r2SCAN+U run on BaFe4O7 (C2/c) finished: largest local moment = 3.68 μB, magnetic polarization J = 0.00 T, min(E_non-FM) − EFM = -300 meV per magnetic atom
r2SCAN+U+rVV10 run on FeSbO3 (R-3) finished: largest local moment = 4.01 μB, magnetic polarization J = 0.00 T, min(E_non-FM) − EFM = -10.9 meV per magnetic atom
DFT (r2SCAN) run on FePdPt₉Cr₂Te₂₀ (P3m1) finished: largest local moment = 3.24 μB, magnetic polarization J = 0.04 T, Fermi-level spin polarization magnitude = 9 %, min(E_non-FM) − EFM = -177 meV per magnetic atom
DFT (r2SCAN) run on FeAlSi (Cmce) finished: largest local moment = 1.56 μB, magnetic polarization J = 0.00 T, Fermi-level spin polarization magnitude = 0.00 %, min(E_non-FM) − EFM = -37 meV per magnetic atom
DFT (r2SCAN) run on MnC₄N₆ (Pnnm) finished: largest local moment = 4.17 μB, magnetic polarization J = 0.00 T, min(E_non-FM) − EFM = -13 meV per magnetic atom; vs measured: ordered moment 4.61 μB (for Mn, neutron powder diffraction)
DFT (r2SCAN) run on Sc3RhB2 (Pmmm) (remark: the magnetic order is undecided) finished: largest local moment = 0.70 μB, magnetic polarization J = 0.00 T, Fermi-level spin polarization magnitude = 0.00 %, min(E_non-FM) − EFM = -3 meV per magnetic atom
DFT (r2SCAN) run on Ba₃CS (P1̄) (remark: the magnetic order is undecided) finished: largest local moment = 0.19 μB, magnetic polarization J = 0.00 T, min(E_non-FM) − EFM = -1 meV per magnetic atom
r2SCAN+U+rVV10 run on MnCrF7 (Cccm) finished: largest local moment = 3.32 μB, magnetic polarization J = 0.53 T, min(E_non-FM) − EFM = 2 meV per magnetic atom